Ti6AgBi2 [P-62m]; r²SCAN; average volume per atom: 19.3 Å3/atom
rhombohedral MgCu [No. 166]; r²SCAN; average volume per atom: 15.6 Å3/atom
MgAuSb [F-43m]; r²SCAN; average volume per atom: 22.6 Å3/atom
orthorhombic Ir2ZnSi [No. 63]; r²SCAN; average volume per atom: 13.7 Å3/atom
tetragonal CuAl [No. 141]; r²SCAN; average volume per atom: 13.2 Å3/atom; vs experiment: CuAl (C2/m): volume 14.03 Å³/atom (diffraction)
hexagonal Pa(SO4)3 [No. 176]; r²SCAN; average volume per atom: 13.4 Å3/atom
C16H18O4 [P21/c]; r²SCAN+rVV10; average volume per atom: 8.6 Å3/atom
RaSrMnAmO6 [F-43m]; r²SCAN+U; average volume per atom: 14.0 Å3/atom
monoclinic NbF5 (niobium pentafluoride) [No. 12]; r²SCAN+rVV10; average volume per atom: 13.3 Å3/atom; vs experiment: volume 14.72 Å³/atom (diffraction)
monoclinic BaMgCrF7 [No. 14]; r²SCAN+U; average volume per atom: 12.9 Å3/atom
tetragonal ScPt5P [No. 123]; r²SCAN; average volume per atom: 15.5 Å3/atom
Y3CrC3 [Cmcm]; r²SCAN; average volume per atom: 16.2 Å3/atom
hexagonal Ca2CuGe3 [No. 191]; r²SCAN; average volume per atom: 21.4 Å3/atom
tetragonal KPuSe4 [No. 125]; r²SCAN+rVV10; average volume per atom: 27.2 Å3/atom
tetragonal Y3AsP2 [No. 139]; r²SCAN; average volume per atom: 23.5 Å3/atom
orthorhombic Ba2RhPdSn4 [No. 38]; r²SCAN; average volume per atom: 27.3 Å3/atom
hexagonal CsNpO2(CO3) [No. 194]; r²SCAN+U; average volume per atom: 17.3 Å3/atom
monoclinic Sr3ZnGe3 [No. 12]; r²SCAN; average volume per atom: 26.2 Å3/atom
In(SeO4)F [C2/m]; r²SCAN; average volume per atom: 15.0 Å3/atom
trigonal NaBiCoF6 [No. 163]; r²SCAN+U; average volume per atom: 14.2 Å3/atom
triclinic C30H26N12S2 [No. 2]; r²SCAN+rVV10; average volume per atom: 10.0 Å3/atom
Sr3Cu2O4F2 [I4/mmm]; r²SCAN; average volume per atom: 13.8 Å3/atom
KBa2Ga2F11 [I4/mmm]; r²SCAN; average volume per atom: 16.3 Å3/atom
Ra2ZnP2 [Ibam]; r²SCAN+rVV10; average volume per atom: 30.2 Å3/atom
trigonal Sc2Ni6Si [No. 164]; r²SCAN; average volume per atom: 12.8 Å3/atom
SrZnF4 [P21/c]; r²SCAN; average volume per atom: 13.7 Å3/atom; vs experiment: SrZnF4 (I41/a): volume 14.42 Å³/atom (diffraction)
monoclinic Rb2MnP4O12 [No. 14]; r²SCAN+U; average volume per atom: 14.9 Å3/atom
orthorhombic BaSrLaBiO6 [No. 16]; r²SCAN; average volume per atom: 16.6 Å3/atom
trigonal Na2PtTeO6 [No. 163]; r²SCAN; average volume per atom: 12.5 Å3/atom
tetragonal Mg2InGa [No. 123]; r²SCAN; average volume per atom: 20.6 Å3/atom
monoclinic Na2PaHfSe4 [No. 10]; r²SCAN; average volume per atom: 24.0 Å3/atom
trigonal La3CuCo2O9 [No. 165]; r²SCAN+U; average volume per atom: 11.6 Å3/atom